Simulation summary

Within PBE, Zr2PbSiO8 in I-4m2 is found to have an atomic volume of 12.9 Å³/atom.

A neutral Pd-on-Co antisite (Pd_Co) in Co1 Fe1 Pd1 in Imm2 (27-site supercell, all Δμ = 0 relative to the elemental phases) was studied in PBEsol, where its defect formation enthalpy ΔHf equals -0.21 eV.

The (001) surface of TaNO in C2/m (19.2 Å film) was studied in PBE0@PBE, where its calculated Eg equals 3.60 eV. As measured, bulk TaNO (C2/m) has an optical gap of 2.15 eV (roughly, at an unstated temperature).

HfZrO4 in Pmmn was studied in PBE0@PBE, where its calculated Eg equals 6.95 eV.